Computed values

Task: estimate the DFT-r2SCAN result for Pd5Bi [No. 67].
Answer: K_0 153 GPa

Task: estimate the r²SCANh result for BeTiN2 [No. 122].
Answer: volume 9.8 Å³/atom

Q: What does DFT-r2SCAN give for TlAl2AsO6 [P312]?
A: The net magnetization is 0.00 Bohr magnetons per atom.

Task: estimate the r²SCANh result for LiScS2 [No. 166].
Answer: net magnetization 0.00 Bohr magnetons per atom

Q: What does DFT-r2SCAN give for KAsO3 [No. 60]?
A: The formation enthalpy is -1.67 eV atom⁻¹.

Task: estimate the DFT-r2SCAN result for LaAgSi [No. 187].
Answer: formation enthalpy -0.58 eV atom⁻¹

Q: What does r²SCAN+rVV10 give for YAlCl6 [No. 149]?
A: The volume is 26.3 Å³/atom.

Q: What does DFT-PBE give for Re3O8 [No. 10] (nonmagnetic calculation)?
A: The volume is 13.1 Å³/atom.

Task: estimate the r²SCAN linear response, Monte Carlo result for K2MnCl5 [No. 123] (transition: Néel).
Answer: Néel point calculated by the linear-response method 96 K

Task: estimate the diffusion Monte Carlo on cohesion (with LDA's fixed nodes) result for matlockite-type BaClF [P4/nmm].
Answer: DMC cohesive energy 5.06 eV atom⁻¹

Task: estimate the DFT-PBE result for TmBr3 [No. 148] (remark: 4f levels left out).
Answer: computed E_gap 4.42 eV

Task: estimate the r²SCAN+rVV10 result for LiFe2RuO6 [No. 146].
Answer: D_calc 5.36 g/cm³, energy above the convex hull of competing phases 16 meV atom⁻¹ and crystal binding energy relative to isolated atoms 5.13 eV atom⁻¹

Task: estimate the DFT-r2SCAN result for Ba8PdTe5O24 [R3m].
Answer: largest atomic magnetic moment 1.18 μ_B, saturation magnetization 0.00 T and FM stabilisation energy against the most favourable competing order -99.7 meV per magnetic atom

Q: What does r²SCAN+rVV10 give for LiAlC [No. 216]?
A: The K_0 is 138 GPa.

Q: What does r²SCANh give for Li2PtO3 [No. 12]?
A: The computed direct band gap is 3.46 eV, the D_calc is 7.75 g/cm³ and the energy above the convex hull of competing phases is -79 meV atom⁻¹.
As measured, it has a band gap of 2.3 eV (UV-visible reflectance).

Q: What does DFT-HSE06 give for GaSi4P [P3m1]?
A: The computed direct band gap is 2.02 eV.